DFT results

According to PBE+U, MnFeOS (Pm) has a largest on-site spin moment of 4.428 μB.

According to r2SCAN, La2FeAlO6 (P4/mmm) has a largest on-site spin moment of 4.129 μB.

According to HSE06, K6MnO4 (P6_3mc) (spins ferromagnetic) has a largest on-site spin moment of 3.891 μB.

According to LDA, BiVS4 (P2/m) has a largest on-site spin moment of 0.003 μB.

At the LDA level, NaTmO2 (I4_1/amd) (+3% biaxial strain in the (001) plane) shows a largest on-site spin moment of 1.758 μB.

At the PBE level, NaFeO2 (C2/m) (+0.8% biaxial strain in the (100) plane) shows a largest on-site spin moment of 3.820 μB, a strain-induced change in total energy of 0.595 meV/atom and a mean biaxial stress (tension positive) of 1.573 GPa. When unstrained NaFeO2 (β, Pna21) is measured, the ordered moment is 4.2 μB (for Fe, 290 K).

At the PBE+U level, Gd4Pt7Si2 (Pbam) shows a largest on-site spin moment of 6.900 μB.

According to r2SCAN, VMoO5 (P4/n) has a largest on-site spin moment of 0.967 μB. When VMoO5 (P4/n) is measured, the ordered moment is 0.41 μB (for V, 2 K, neutron powder diffraction).

According to PBE+U, AgFeGe2O6 (C222) has a largest on-site spin moment of 4.240 μB.

According to PBE+U, Na3CuVO4 (Cmcm) has a largest on-site spin moment of 0.480 μB.

According to PBEsol, TiHf2NbO8 (Cmm2) has a largest on-site spin moment of 0.368 μB.

At the PBE level, MnP-type FeP (-1.5% biaxial strain in the (001) plane) shows a largest on-site spin moment of 0.627 μB and a mean biaxial stress (tension positive) of -6.152 GPa. As measured, unstrained FeP (MnP-type orthorhombic, helimagnetic, Pnma) has an ordered moment of 0.46 μB (for Fe, neutron diffraction).

According to r2SCAN, PtFe2O4 (Imma) has a largest on-site spin moment of 3.690 μB.

According to PBE, CoB2Si12 (Imma) has a largest on-site spin moment of 0.000 μB.

At the HSEsol level, CrVO4-type PVO4 (Cmcm) (remark: not the ground state) shows a largest on-site spin moment of 1.535 μB. As measured, PVO4 (Cmcm) has an ordered moment of 0.8 μB (for V, 2 K, neutron powder diffraction).

According to PBEsol, Dy2IrNi (Fm-3m) (+1.5% uniaxial strain along [001], other dimensions held) has a largest on-site spin moment of 4.691 μB.